DFT results

* CaAl2C2 [P-3m1]: MACE-MPA-0 (machine-learned potential) volume 13.1 Å³/atom
* Hf6NiGa2 [P-62m]: PET-OMat-S (machine-learned potential) (remark: without LO-TO splitting) highest zone-center phonon frequency 215 cm-1
* SrCaNCl [R-3m]: LDA (remark: doubtful: it includes the strain energy of another functional's geometry) energy relative to the P63mc structure -4.67 meV/atom
* Y2Cu2GeSn [P3m1]: r²SCAN lattice constant a 4.384 Å, lattice constant c 7.268 Å, density 6.812 g/cm³, mean distance to the nearest neighbour 2.697 Å
* Pb4GeSn3 [Cm]: r²SCAN (remark: without LO-TO splitting) highest zone-center phonon frequency 185 cm-1
* RhCu2Zn4 [I4/mmm], same cell size and shape as RhPt2Zn4: OFR2 calculated band gap 0.00 eV
* InAlNSb [P3m1]: r²SCAN volume 21.6 Å³/atom
* FeRuPt4 [Cmmm]: HSE (remark: doubtful) highest zone-centre vibration of the computed cell 250.9 cm⁻¹
* YCuSSe [P3m1]: r²SCAN volume 21.8 Å³/atom
* TaVCu6Zn4 [I4/mmm], shear strain of +3.6% between the [110] and [001] directions: HSE calculated band gap 0.00 eV
* LiYRhSb [F-43m]: PET-MAD-S 1.6 (machine-learned potential) shear modulus (Hill average) 37.33 GPa, Young's modulus (Hill average) 99.10 GPa, elastic constant C11 127.3 GPa, elastic constant C12 79.82 GPa, elastic constant C44 50.56 GPa, Poisson's ratio (Hill average) 0.327
* SrZn4S5 [C2/m]: HSE calculated smallest direct gap 2.189 eV
* MgGa2SiP4 [I-42m], same cell size and shape as MgGa2SiAs4: LDA calculated band gap 0.95 eV
* OII-HfO2, biaxially strained by -2.4% in the (001) plane: LDA volume 9.2 Å³/atom; vs experiment: unstrained HfO2 (P21/c): volume = 11.53 Å³/atom (diffraction)
* CdZn2Se3 [P31m]: PET-OMat-S (machine-learned potential) volume 25.6 Å³/atom
* Zr4AgGa [I422]: vdW-DF-C09 volume 20.2 Å³/atom
* LaRu2Zn3 [P6/mmm]: r2SCAN+SOC volume 17.1 Å³/atom
* Ta2AlCo5 [C222], +2.4% axial strain along [100] at fixed cross-section: r²SCAN lowest optical phonon at the zone centre (negative if imaginary) 90.96 cm⁻¹
* Pb2CdSn3S6 [C2/m]: GGA-PBEsol (remark: doubtful: the gap is so narrow that the bands may be inverted) hole mass (harmonic mean over directions) 0.144 m_e
* B6N2P2SbAs [P1]: r²SCAN (remark: doubtful) hole mass (harmonic mean over directions) 0.447 m_e
* Mg2CuGaSe4 [I-42m]: GGA-PBEsol elastic constant C13 48.53 GPa, elastic constant C33 77.78 GPa, elastic constant C44 24.85 GPa, Poisson's ratio (Hill average) 0.345, longitudinal speed of sound in a polycrystal 4.385 km/s, transverse speed of sound in a polycrystal 2.132 km/s
* ScIr3B2 [P6/mmm]: HSE density of states within about 0.2 eV of the Fermi level 0.202 states/eV per atom
* NbFe2In [Fm-3m], biaxially strained by +2% in the (110) plane: r²SCAN volume 14.5 Å³/atom
* Mo2Nb2CN3 [Pmm2]: PET-OMat-S (machine-learned potential) lowest optical phonon at the zone centre (negative if imaginary) 143.2 cm⁻¹